Computed values

crystal, symmetry, case, measured, functional, remark, result
tetragonal La2O2Te, "I4/mmm, tetragonal", -, -, DFT-HSE06, -, theoretical energy gap 2.8 eV
CsPd2Se3, R-3m, -, -, DFT-HSE06, -, theoretical E_g^dir 1.35 eV
rhombohedral C2CsO6Sc, "R-3m, rhombohedral", -, -, DFT-HSE06, -, heat of formation -2.2 eV per atom
monoclinic HfNb4Ta, "P2/m, monoclinic", -, -, DFT-r2SCAN, -, V/N 19 Å^3/atom
cubic AlNb12Sb2Si, "Fm-3, cubic", -, -, r2SCAN with the coupling to phonons, -, r2SCAN Sommerfeld coefficient 98.56 mJ/(mol K²)
Rb2CdSiTe4, I-42m, -, -, r2SCAN+rVV10, -, theoretical energy gap 1.4 eV
rhombohedral CdPbPd3S2, "R-3m, rhombohedral", -, -, DFT-PBEsol, -, electrical resistivity at 300 K 37 μΩ-cm
rhombohedral KNbO3, "R3, rhombohedral", -, "KNbO3 (orthorhombic perovskite, Amm2): formation enthalpy -1336 kJ/mol (powder, 298 K, oxide melt solution calorimetry with thermochemical cycle)", DFT-r2SCAN, -, heat of formation -2.7 eV per atom
Na2LiF3, P-3m1, -, -, DFT-PBEsol, -, V/N 11 Å^3/atom
orthorhombic O5TiY2, "Pnma, orthorhombic", -, -, DFT-HSE06, without LO-TO splitting, ω_max(Γ) 880 cm-1
cubic Ba2O3Tl2, "I2_13, cubic", -, -, "PBEsol, Reuss's bound at 300 K", -, PBEsol-calculated K_Reuss at 300 K 47.8 GPa
LiGe2P2, R-3m, -, -, r2SCAN+rVV10, -, ΔE vs. competing phases 38 meV atom⁻¹; electronic density of states at the Fermi level N(E_F) 0.21 per eV per atom
T2-Al2C2Mg, -, -, -, r2SCAN+rVV10, -, crystallographic density D_x 2.99 g/cm³; ΔE vs. competing phases -40 meV atom⁻¹; cohesive energy (E_coh) 5.14 eV per atom
trigonal AgAs2CdLa, "P3m1, trigonal", -, -, HSE06 with spin-orbit coupling, -, theoretical energy gap 1.0 eV
chalcopyrite CdGeP2, I-42d, -, -, r2SCAN+rVV10, -, heavier-carrier mean m* 0.34 m0
LaCd2SbO6, R3, -, -, DFT-r2SCAN, -, theoretical energy gap 2.4 eV
orthorhombic K2S3, "Cmc2_1, orthorhombic", -, -, "r2SCAN, of the electrons alone, at long wavelengths", -, linear birefringence 0.401; real part of the refractive index 1.967
orthorhombic CuGe2P3, "Cmc2_1, orthorhombic", -, "CuGe2P3 (F-43m): hole mass 0.56 m_e (optical effective mass, p-type, Hall and infrared reflectivity)", "a calculation of effective masses (r2SCAN on HSE06+D3's structure, without spin-orbit coupling)", -, hole effective mass in the lightest direction 0.27 m0; maximum eigenvalue of the hole effective-mass tensor 1.03 m0; energy separation between the highest and second-highest valence bands at the VBM k-point 0.07 eV; smallest splitting between the lowest and next conduction bands near the conduction band minimum 0.00 eV; smallest separation ΔE_min to the next band for near-edge hole states 0.04 eV; average effective mass of the heavier carrier (r2SCAN) 0.50 m0
hexagonal AsK3, "P6_3/mmc, hexagonal", -, density 2.14 g/cm³, DFT-r2SCAN, -, crystallographic density D_x 2.15 g/cm³; cohesive energy (E_coh) 1.82 eV per atom
cubic AlBa2NbO6, "Fm-3m, cubic", "temperature: 600, doping: 21", -, scattering in proportion to the density of states in r2SCAN with spin-orbit coupling, -, "S (n-type, 10²¹ cm⁻³, 600 K, 1/τ ∝ DOS) -168 uV/K; p-type Seebeck coefficient S (p = 10²¹ cm⁻³, T = 600 K, τ⁻¹ ∝ DOS) 203 uV/K"
tetragonal Br8ThTi, "I-4, tetragonal", -, -, DFT-HSE06, -, theoretical E_g^dir 2.60 eV
TlIn3I3Br, Pm, -, -, r2SCAN+rVV10, -, V/N 36 Å^3/atom
trigonal CN2Ta2W, "P3m1, trigonal", -, -, DFT-r2SCAN, -, net spin moment 0.0 Bohr magnetons per atom
cubic AgCoF6Ra, "F-43m, cubic", -, -, r2SCAN+U, without LO-TO splitting, ω_max(Γ) 580 cm-1
LiZr2GaAl4, P4/mmm, -, -, DFT-PBEsol, -, net spin moment 0.0 Bohr magnetons per atom
tetragonal Mg2Tl, "I4_1/amd, tetragonal", -, -, "r2SCAN, for the best-conducting or the mean polarisation", -, lowest plasmon excitation energy (polarization-averaged or polarized along the best-conducting direction) 10.83 eV
orthorhombic BrOSb, "Pbcm, orthorhombic", -, -, r2SCAN+rVV10, -, heat of formation -1.0 eV per atom
tetragonal BrN3Rb2, "I4/mcm, tetragonal", -, -, DFT-r2SCAN, with a line 99% as strong at 162 cm⁻¹, position of the strongest Raman peak between 120 and 400 cm⁻¹ 154 cm-1
NaPS2, C2/c, -, -, DFT-r2SCAN, -, net spin moment 0.0 Bohr magnetons per atom
ZnAl2Te4, I-4, -, -, r2SCAN+rVV10, -, net spin moment 0.0 Bohr magnetons per atom
K2MgF4, I4/mmm, -, density 2.88 g/cm³ (pycnometry), rev-vdW-DF2, -, crystallographic density D_x 2.83 g/cm³; ΔE vs. competing phases -1 meV atom⁻¹
triclinic GeH2K3NO3, "P-1, triclinic", -, -, DFT-r2SCAN, -, heat of formation -1.4 eV per atom